First-principles data

crystal	space group	system	theory	remark	result	measured
SnHfS4	P2_1/m	sheet, 2 layers	SCAN	-	ionization potential 6.90 eV	-
K2CdGeSe4	I-42m	-	HSE06	-	volume 28.4 Å³ per atom	-
LaMgSi2	I4_1/amd	neutral Mg_Si center (3-fold site), 32-atom cell	r2SCAN	-	mean outward shift of the defect site's first shell of neighbours 0.115 Å; largest shift of a host atom 0.154 Å	-
Ga5P2AsSb2(100)	Imm2	8.1 Å film	PBEsol	-	surface energy 0.63 J/m²	-
Cu2Al	-	(001) film, about 11 Å thick, with Ag for the outermost Al	HISS	-	density of states within about 0.2 eV of the Fermi level 0.250 states/eV per atom	-
PtScY(10-10)	P-62m	6.1 Å film	HSE06	doubtful: it includes the strain energy of another functional's geometry	surface energy 1.33 J/m²	-
Ta2PbSrO7	C2	-	r2SCAN	-	volume 18.1 Å³ per atom	-
Sc6As2S(110)	C2/m	7.0 Å film	LDA	-	work function 3.53 eV	-
aluminum diboride (AlB2)	P6/mmm	Ga_B center, 1 in 48	OFR2	-	density of states within about 0.4 eV of the Fermi level 0.128 states/eV per atom	-
Zn3CoMg2	R-3m	neutral Co_Zn center, 24-atom cell	PBEsol	-	density of states within about 0.4 eV of the Fermi level 0.529 states/eV per atom; spin polarisation near the Fermi level -10.41 %; net spin moment of the cell 2.328 μB; largest spin moment on one atom 1.159 μB	-
Hf6GeAs2	P31m	Nb_Hf center (12-fold site), 1 in 18	LDA	-	density of states within about 0.4 eV of the Fermi level 0.558 states/eV per atom	-
Zn4S3Te(11-20)	R3m	9.8 Å film	HSE06	-	mean distance to the nearest neighbour 2.344 Å; distance between the film's outermost nuclei 9.127 Å; shortest distance between two atoms 2.263 Å	-
TaNb2Mo3	Amm2	(010) surface, 4.8 Å film	PET-OMAD-S (machine-learned potential)	-	surface energy 3.12 J/m²	-
K4Ag2SbBi	Amm2	-	r2SCAN	-	hole mass (harmonic mean over directions) 1.410 m_e; shear modulus (Hill average) 9.30 GPa; Young's modulus (Hill average) 23.91 GPa; Poisson's ratio (Hill average) 0.285; longitudinal speed of sound in a polycrystal 2.726 km/s; transverse speed of sound in a polycrystal 1.494 km/s	-
TaPtSe3Te	Cm	sheet, 3 layers	rVV10	doubtful	work function 4.53 eV	-
NbZr2HfN4(110)	P4/mmm	11.2 Å film	HSE03	-	calculated band gap 0.00 eV	-
BaZrO3	I4/mcm	Sr substituting for Zr, 1 in 8	HISS	doubtful: the cell isn't fully relaxed	calculated widest gap near the Fermi level 4.439 eV; calculated gap between filled and empty levels 0.086 eV; net spin moment of the cell 2 μB; largest spin moment on one atom 0.383 μB	undoped BaZrO3 (cubic perovskite, Pm-3m): band gap = 4.74 eV (UV-visible transmittance)
indium monotelluride (InTe)	-	neutral V_In center in a sheet, 36-atom cell	HSE06	doubtful	work function 5.62 eV	-
Zn2HgMgTe4(11-20)	P3m1	8.8 Å film	r2SCAN	-	electron affinity 3.57 eV	-
HgCd3O4(010)	Pmn2_1	12.7 Å film	HISS	-	calculated smallest direct gap 1.602 eV	-
Ni3Ru3Mo2	P-6m2	Ag_Ru center, 1 in 9	LDA	doubtful: it includes the strain energy of another functional's geometry	substitution energy 1.35 eV	-
Fe6SiGe2	P-62m	-	PBEsol+DMFT	-	largest lasting moment of a d shell in the paramagnet 1.687 μB; largest instantaneous moment of a d shell 2.238 μB; mass enhancement of the quasiparticles 3.481	-
SrScAgTe2Se	Cmc21	-	PBEsol	-	onset of strong absorption (10 per μm) 1.585 eV; reflectance at 589 nm 39.73 %; refractive index at 589 nm 3.892; extinction coefficient at 589 nm 1.378; refractive index at 193 nm 1.534; extinction coefficient at 193 nm 2.048	-
LuYO3	R-3	-	MACE-MPA-0 (machine-learned potential)	without LO-TO splitting	top optical phonon 577 cm⁻¹	-